Computed values

PBEsol predicts that SnCoRu$_2$ in F$\bar{4}$3m has a mean carrier speed at the Fermi energy of 2.111 10⁵ m/s.
SevenNet-l3i5 (machine-learned potential) predicts that A-site-ordered perovskite Cu$_3$Cr$_4$YO$_{12}$ (remark: without LO-TO splitting) has an ω$_{max}$(Γ) of 527 cm⁻¹.
LDA gives AsNS$_2$F$_6$ in C2/m (at 4 GPa) a calculated direct band gap of 2.284 eV.
HSE06 predicts that InAl$_5$P$_2$As$_4$ in P3m1 (-1% uniaxial strain along [1-100]) has an average electron effective mass of 0.33 m_0.
SevenNet-0 (machine-learned potential) predicts that SnZrSi$_2$O$_8$ in I$\bar{4}$ has an average volume per atom of 10.1 Å³/atom.
HSE06+D3(BJ) predicts that SbF4 in P1 has a calculated direct band gap of 5.936 eV.
PET-OMAD-S (machine-learned potential) gives AuSrAs in P$\bar{6}$m2 (-1.2% biaxial strain in the (0001) plane) an energy relative to the unstrained structure of 4.098 meV/atom and a direction-averaged in-plane stress σ$_{ip}$ (positive for tension) of -2.291 GPa.
PBEsol predicts that InAgAu$_2$ in I4/mmm has an enthalpy of formation of -0.14 eV atom⁻¹.
r2SCAN gives ScHOSe in P2$_1$/m (on the lattice of LuHOSe) a mean nearest-neighbour distance of 1.740 Å and an average distance from the Sc site to its 3 nearest neighbors of 2.264 Å.
HISS gives InFe$_2$Si in P4/mmm (spins alternating (110) planes) an electronic DOS in a window of about ±0.4 eV centered on the Fermi energy of 0.485 states/eV per atom and a highest spin magnetic moment among all atomic sites of 2.337 μB.
LDA predicts that FeWCl7 in P1 has a calculated energy gap of 0.00 eV.
HSE06+D3(BJ) predicts that UO$_2$Br in Cmcm has a highest spin magnetic moment among all atomic sites of 0.841 μB.
BEEF-vdW gives GeSiO$_4$ in I4$_1$md (+1.5% biaxial strain in the (001) plane) an energy relative to the unstrained structure of 3.842 meV/atom and a direction-averaged in-plane stress σ$_{ip}$ (positive for tension) of 4.887 GPa.
PBEsol gives NiPtFe$_3$Mn in Pmm2 (remark: doubtful) a longest Pt–X distance (X = first-shell neighbor) of 2.608 Å.
PBEsol gives Cd$_3$GeTe$_4$ in Pm$\bar{3}$m a Poisson's ratio ν$_H$ in the Hill approximation of 0.302, a longitudinal acoustic velocity (polycrystalline average) of 3.571 km/s, a polycrystalline shear wave velocity of 1.901 km/s and an elastic Debye temperature θ$_D$ of 211.8 K.
PET-MAD-S 1.6 (machine-learned potential) predicts that IrRuY in Imma (-3.6% biaxial strain in the (001) plane) has an energy relative to the unstrained structure of 32.47 meV/atom and a direction-averaged in-plane stress σ$_{ip}$ (positive for tension) of -8.928 GPa.
r2SCAN gives LaCdSrBaTe$_4$ in P2/m a volumetric mass density of 5.625 g/cm3, a mean nearest-neighbour distance of 3.242 Å, a length of lattice vector a of 8.056 Å, a cell parameter along the b axis of 4.648 Å, a unit-cell parameter c of 8.250 Å and a ∠(a, c) of the conventional cell of 109.5 deg.
r2SCAN predicts that Pt$_2$Rh$_3$Co$_3$ in Pmm2 has an electronic DOS in a window of about ±0.2 eV centered on the Fermi energy of 0.706 states/eV per atom, a spin polarisation near the Fermi level of -35.65 % and a highest spin magnetic moment among all atomic sites of 2.222 μB.
r2SCAN+D3(BJ) predicts that C$_4$H$_6$N$_4$O$_3$Se$_2$ in P$\bar{1}$ has a length of lattice vector a of 5.407 Å, a cell parameter along the b axis of 8.861 Å, a unit-cell parameter c of 9.448 Å, a volumetric mass density of 2.492 g/cm3, a mean nearest-neighbour distance of 1.259 Å and a minimum distance from O to its nearest neighbors of 1.234 Å.
SCAN0 predicts that C$_6$H$_4$BrNO in P2$_1$/c (at 4 GPa) has a calculated energy gap of 4.79 eV.
PBEsol predicts that CrV$_2$NbN$_4$ in Cmmm has an average volume per atom of 9.0 Å³/atom.
PBEsol gives MnFe3In4 in P4/mmm an enthalpy of formation of 0.29 eV atom⁻¹.
r2SCAN predicts that PbMgSSe in P2/m has an average volume per atom of 24.2 Å³/atom.
LDA predicts that Al$_2$Ir$_2$FeMnNb$_2$ in P$\bar{4}$m2 has an electronic DOS in a window of about ±0.2 eV centered on the Fermi energy of 0.305 states/eV per atom, a spin polarisation near the Fermi level of 64.99 %, a polycrystalline shear modulus in the Voigt-Reuss-Hill approximation of 97.60 GPa, a Young's modulus (Voigt–Reuss–Hill average) of 259.2 GPa, an elastic stiffness constant C$_{11}$ of 389.6 GPa and an elastic stiffness constant C$_{12}$ of 164.7 GPa.
PBEsol gives Ba2Ga2O5 in Imma an average electron effective mass of 0.21 m_0.
r2SCAN predicts that hcp Ni in P63/mmc (-3% biaxial strain in the (10-10) plane) (remark: without LO-TO splitting) has an ω$_{max}$(Γ) of 305 cm⁻¹.
Experiment gives unstrained WSi2 (I4/mmm) a volume of 13.48 Å³/atom (diffraction). PET-MAD-S 1.6 (machine-learned potential) gives β-WSi$_2$ (-0.8% uniaxial strain along [1-100]) an average volume per atom of 13.2 Å³/atom.
PBEsol+SOC predicts that CrLi$_3$O$_8$ in I$\bar{4}$2m (remark: doubtful) has an average electron effective mass of 2.67 m_0.
r2SCAN+D3(BJ) gives pyrite-type PdSe$_2$ an enthalpy of formation of -0.30 eV atom⁻¹.
rev-vdW-DF2 predicts that V$_2$WS$_2$Se$_4$ in Cm has an electronic DOS in a window of about ±0.2 eV centered on the Fermi energy of 0.508 states/eV per atom.
r2SCAN-L predicts that Ga$_3$In$_3$N$_3$PAs$_2$ in P1 (at 4.5 GPa) has a calculated energy gap of 0.00 eV.
PET-OMat-S (machine-learned potential) gives InCuPd$_2$ in P4/mmm (-1% biaxial strain in the (110) plane) an average volume per atom of 15.6 Å³/atom.